First-principles data

PET-OMAD-S+D3(BJ) (machine-learned potential) gives hafnium chloride (HfCl₄) in P2/c, no. 13 (remark: without LO-TO splitting) a top optical phonon of 388 cm-1. CHGNet 0.3.0 (machine-learned potential) gives beta-N₄Si₃ (-3% uniaxial strain along [1-100], other dimensions held) an energy relative to the unstrained cell of 8.974 meV/atom and a uniaxial stress, positive in tension of -9.296 GPa. GGA-PBE gives A15 V3Ga in Pm-3n (remark: doubtful) a spin polarisation near the Fermi level of -4.55 % and a largest spin moment on one atom of 0.185 μB. GGA-PBEsol gives CsCl-type CdLa in Pm-3m a volume of 28.8 Å³/atom. When it is measured, the volume is 29.66 Å³/atom (diffraction). LDA gives ordered Mg₀.₇₅Zn₀.₂₅Te₀.₈₇₅Se₀.₁₂₅ in Imm2, no. 44 a mean electron mass of 0.26 m_e. SevenNet-0 (machine-learned potential) gives potassium yttrium zirconium oxide (KYZr₂O₆) in Amm2, no. 38 an energy of formation of -3.10 eV/atom. r²SCAN predicts that B₃N₈V₃ in P6̄, no. 174 (-1.5% uniaxial strain along [1-100]) has an energy relative to the unstrained cell of 1.700 meV/atom and a uniaxial stress, positive in tension of -3.546 GPa. GGA-PBE gives hafnium rhenium manganese phosphide (Hf₉Re₃MnP) in P6₃/mmc, no. 194 a lattice constant a of 8.492 Å and a lattice constant c of 8.541 Å. GGA-PBEsol predicts that PtNiSi2 in Pmn21 (-1% uniaxial strain along [010]) has a volume of 13.4 Å³/atom. GGA-PBE predicts that strontium tin titanium oxide (Sr₂SnTiO₆) in P4/mmm, no. 123 (started as P4mm) has a volume of 13.2 Å³/atom. LDA predicts that InVS2Se2 in P3m1 (on the lattice of BiVS2Se2) has a density of states within about 0.2 eV of the Fermi level of 0.678 states/eV per atom, a spin polarisation near the Fermi level of -26.30 % and a largest spin moment on one atom of 0.705 μB. PET-MAD-S 1.6 (machine-learned potential) gives La₃Pb₇ intermetallic in Cmmm, no. 65 a shear modulus (Hill average) of 15.41 GPa, a Young's modulus (Hill average) of 40.76 GPa, a Poisson's ratio (Hill average) of 0.323, a longitudinal speed of sound in a polycrystal of 2.425 km/s, a transverse speed of sound in a polycrystal of 1.240 km/s and an elastic Debye temperature of 131.8 K. HSE06@PBE gives ordered Mg₀.₅Cd₀.₅Se₀.₂₅Te₀.₇₅ in Cm, no. 8 (+0.8% uniaxial strain along [001]) a calculated band gap of 1.94 eV. SevenNet-0 (machine-learned potential) predicts that FePt intermetallic in Pm3̄m, no. 221 (remark: not the ground state; without LO-TO splitting) has a top optical phonon of 163 cm-1. GGA-PBEsol gives BaSrHf2O6 in P4/mmm (-2% biaxial strain in the (100) plane) a mean electron mass of 0.45 m_e. GGA-PBE predicts that NbWS2Se2 in P3m1 (-2.4% biaxial strain in the (0001) plane, other dimensions held) has a density of states within about 0.2 eV of the Fermi level of 0.453 states/eV per atom. GFN1-xTB (tight binding) predicts that a sheet of WS2 (+3.2% uniaxial strain in its plane, at right angles to a shortest lattice vector) has an energy relative to the unstrained cell of 9.867 meV/atom and a uniaxial stress, positive in tension of 3.217 N/m. MACE-MPA-0 (machine-learned potential) predicts that NaLaHf2O6 in Amm2 has a lowest optical phonon at the zone centre (negative if imaginary) of -48.09 cm⁻¹. PET-OMAD-S (machine-learned potential) gives B₂InN₃ in Cm, no. 8 a lowest optical phonon at the zone centre (negative if imaginary) of 154.9 cm⁻¹. HSE03 gives Br₂CuFV in P2/m, no. 10 a net moment of 0.60 μB/atom. MACE-MPA-0+D3(BJ) (machine-learned potential) gives ordered InP₀.₂₅As₀.₂₅Sb₀.₅ in P3m1, no. 156 (-0.75% biaxial strain in the (0001) plane) an energy relative to the unstrained cell of 1.054 meV/atom and a mean in-plane stress, positive in tension of -0.736 GPa. GGA-PBEsol predicts that Sc2CuGeN4 in P-6m2 has a density of 4.865 g/cm³, a mean distance to the nearest neighbour of 2.007 Å, a lattice constant a of 3.395 Å, a lattice constant c of 9.648 Å and a mean distance from the Ge site to its 5 nearest neighbours of 2.001 Å. GGA-PBE predicts that TiTaSi2 in Pmm2 has a density of states within about 0.2 eV of the Fermi level of 0.553 states/eV per atom and a mean Fermi velocity of 4.955 10⁵ m/s. MACE-MPA-0 (machine-learned potential) predicts that LaMnCu intermetallic in Imma, no. 74 (remark: not the ground state; without LO-TO splitting) has a top optical phonon of 176 cm-1. rev-vdW-DF2 predicts that Pt3SeS5 in P3m1 has a lattice constant a of 3.616 Å, a lattice constant c of 14.75 Å, a density of 8.198 g/cm³, a mean distance to the nearest neighbour of 2.423 Å, a shortest distance from Pt to its first shell of neighbours of 2.410 Å and a longest distance from Pt to its first shell of neighbours of 2.495 Å. LDA gives yttrium tantalum oxide (YTaO₄) in P4̄m2, no. 115 (remark: without LO-TO splitting) a top optical phonon of 682 cm-1. Experiment gives YTaO4 (M fergusonite (monoclinic)) a highest zone-centre phonon of 825 cm⁻¹ (Raman-active modes only, Raman spectroscopy). r²SCAN predicts that TiW intermetallic in Cmmm, no. 65 (+3% uniaxial strain along [010], other dimensions held) has a lowest optical phonon at the zone centre (negative if imaginary) of 141.8 cm⁻¹. PW91 gives potassium lanthanum hafnium oxide (KLaHf₂O₆) in Amm2, no. 38 (started as Amm2) a hole mass (harmonic mean over directions) of 1.401 m_e. GGA-PBEsol gives vanadium niobium oxide (VNbO₄) in Cmmm, no. 65 (+3% biaxial strain in the (010) plane) a volume of 11.3 Å³/atom. LDA gives titanium antimonide (TiSb) in P6₃/mmc, no. 194 (started as wurtzite) a calculated band gap of 0.00 eV. rev-vdW-DF2 gives B₆N₅Sb in R32, no. 155 a volume of 11.5 Å³/atom. GGA-PBEsol gives ClCsCuI in P4/mmm, no. 123 (remark: doubtful) a hole mass (harmonic mean over directions) of 0.748 m_e.